r²SCAN+U gives Y₄Cu₂O₉ (P4̄2₁c, tetragonal) an atomic volume of 12.6 Å³ per atom.
HSEsol predicts that CaO (P63/mmc) has an atomic volume of 16.0 Å³ per atom. In experiments on CaO (Fm-3m), the volume is 13.95 Å³/atom (298 K, diffraction).
r²SCAN+rVV10 predicts that Mg3HgSe4 (Pmn21) has an atomic volume of 26.7 Å³ per atom.
DFT (r2SCAN) gives Ni₃Cd₂Sn (Cm, monoclinic) an atomic volume of 17.1 Å³ per atom.
r²SCAN+rVV10 gives LiGdZn₂N₁₆H₃₂Cl₈ (P2/m, monoclinic) an atomic volume of 9.6 Å³ per atom.
DFT (r2SCAN) predicts that PdTi₄Te₈ (P3m1, trigonal) has an atomic volume of 27.3 Å³ per atom.
DFT (r2SCAN) gives ZrMo₂O₆ (P2₁/c, monoclinic) an atomic volume of 11.6 Å³ per atom.
DFT (r2SCAN) gives AlBN₂ (Pna2₁, orthorhombic) an atomic volume of 8.0 Å³ per atom.
DFT (r2SCAN) predicts that Zr₆Pb₂C₃Bi₄ (C2/m, monoclinic) has an atomic volume of 23.3 Å³ per atom.
DFT (r2SCAN) gives CoCu₄Ge (P2₁/m, monoclinic) an atomic volume of 11.8 Å³ per atom.
r²SCAN+rVV10 predicts that InSn₂Bi (I4̄2d, tetragonal) has an atomic volume of 37.0 Å³ per atom.
DFT (r2SCAN) predicts that SrLa₇Zr₆N₁₄ (R3̄, rhombohedral) has an atomic volume of 15.1 Å³ per atom.
r²SCAN+rVV10 predicts that Li₂SbAsO₄F₄ (P1̄, triclinic) has an atomic volume of 10.0 Å³ per atom.
DFT (r2SCAN) gives Na2BiNbO6 (R3) an atomic volume of 13.6 Å³ per atom.
DFT (r2SCAN) predicts that CoRu₃ (P6₃/mmc, hexagonal) has an atomic volume of 12.8 Å³ per atom.
r²SCAN+rVV10 predicts that Rb₃LiMgCl₆ (R3̄c, rhombohedral) has an atomic volume of 26.7 Å³ per atom.
DFT (r2SCAN) gives Pt15Zn13Al4 (P4mm) an atomic volume of 14.2 Å³ per atom.
r²SCAN+rVV10 predicts that GaOF (Pmmn, orthorhombic) has an atomic volume of 10.6 Å³ per atom.
DFT (r2SCAN) gives NdTa₂₆C₂₇ (Fm3̄m, cubic) an atomic volume of 11.3 Å³ per atom.
DFT (r2SCAN) predicts that Li₂Ca₆Mg₃ZrS₁₂ (C2/m, monoclinic) has an atomic volume of 20.4 Å³ per atom.
DFT (r2SCAN) predicts that ZnGa11N12H (P31m) (no spin) has an atomic volume of 11.2 Å³ per atom.
DFT (r2SCAN) predicts that Mg₃InTi₁₂N₁₂S₆ (P3̄1m, trigonal) has an atomic volume of 12.7 Å³ per atom.
hybrid DFT (HSE06) gives epsilon-Bi2O3 (Pccn) an atomic volume of 19.1 Å³ per atom. In the lab, it shows a volume of 17.62 Å³/atom (293 K, diffraction).
DFT (r2SCAN) predicts that CaY₆ThC₁₀ (P2/m, monoclinic) has an atomic volume of 16.4 Å³ per atom.